Computed values

rhombohedral Al1 In1 O3 (space group R$\bar{3}$, #148) by r2SCAN => atomic volume 10.5 A^3/atom
trigonal Be1 Cu13 O1 (space group P$\bar{3}$m1, #164) by r2SCAN => atomic volume 11.4 A^3/atom
monoclinic B4 Co3 Fe1 (space group Pm, #6) by r2SCAN => atomic volume 7.7 A^3/atom
anti-CdI2-type Ti$_{2}$O (space group P$\bar{3}$m1, #164) by LDA => atomic volume 11.6 A^3/atom
tetragonal Si3 W5 (space group I4/mcm, #140) by r2SCAN => atomic volume 14.3 A^3/atom
trigonal B3 Ni1 Sc1 (space group P3m1, #156) by r2SCAN => atomic volume 9.3 A^3/atom
LiYb6Cu22 (space group Fm-3m) by r2SCAN => atomic volume 15.2 A^3/atom
monoclinic Ag2 Bi1 O4 (space group P2/m, #10) by r2SCAN => atomic volume 16.6 A^3/atom
NiPdP4 (space group P-1) by r2SCAN+D4 => atomic volume 15.6 A^3/atom
monoclinic Cs2 Cu10 Na10 Pt13 (space group C2/m, #12) by r2SCAN => atomic volume 19.0 A^3/atom
Na6O(SO4)2 (space group Fm-3m) by PBEsol => atomic volume 13.3 A^3/atom
Nb15MnC16 (space group Im-3m) by PBEsol => atomic volume 10.9 A^3/atom
hexagonal As2 Co3 Ge1 (space group P$\bar{6}$2m, #189) by r2SCAN => atomic volume 13.9 A^3/atom
cubic Mn1 Os1 Ru1 Sn1 (space group F$\bar{4}$3m, #216) by r2SCAN => atomic volume 15.0 A^3/atom
monoclinic C3 N6 Sc2 (space group Pm, #6) by r2SCAN => atomic volume 15.1 A^3/atom
Ca2GaAlO5 (space group Pnma) by HSE06 => atomic volume 11.8 A^3/atom
monoclinic Hg1 O4 U1 (space group P2$_{1}$/c, #14) by r2SCAN => atomic volume 15.0 A^3/atom
orthorhombic Ca2 Ga1 Zn1 (space group Pmc2$_{1}$, #26) by r2SCAN => atomic volume 26.3 A^3/atom
AcZrO2N (space group Pna21) by r2SCAN => atomic volume 14.8 A^3/atom
PdPtSe2 (space group P42/m) by r2SCAN+rVV10 => atomic volume 19.7 A^3/atom
orthorhombic Ge16 Sc13 (space group Cmmm, #65) by r2SCAN => atomic volume 19.5 A^3/atom
trigonal Na1 O24 Pr9 S2 Si6 (space group P3, #143) by r2SCAN => atomic volume 14.0 A^3/atom
trigonal As2 Au1 Cu1 Tb1 (space group P3m1, #156) by r2SCAN => atomic volume 20.2 A^3/atom
KLaNi4Si4 (space group P4/mmm) by r2SCAN => atomic volume 17.7 A^3/atom
trigonal C6 Li2 N2 Ta7 (space group P$\bar{3}$m1, #164) by r2SCAN => atomic volume 10.6 A^3/atom
monoclinic Hf2 K1 La1 O6 (space group P2$_{1}$/m, #11) by HSE06 => atomic volume 13.8 A^3/atom
orthorhombic Hf1 Os1 V1 (space group Imma, #74) by r2SCAN => atomic volume 16.2 A^3/atom
tetragonal As2 Cu5 Li1 Se8 (space group P$\bar{4}$, #81) by r2SCAN => atomic volume 21.6 A^3/atom
Cs2GeCl4 (space group Pnma) by r2SCAN+rVV10 => atomic volume 33.6 A^3/atom
rhombohedral C1 Hf2 N1 (space group R$\bar{3}$m, #166) by r2SCAN => atomic volume 12.0 A^3/atom
hexagonal Al1 Cs6 Sb3 (space group P6$_{3}$/mmc, #194) by r2SCAN+rVV10 => atomic volume 44.1 A^3/atom [measured: Al1 Cs6 Sb3 (P21/m): volume = 44.02 Å³/atom (diffraction)]
tetragonal O4 Sn2 Ti1 (space group P4$_{2}$/mbc, #135) by HSE06 => atomic volume 15.4 A^3/atom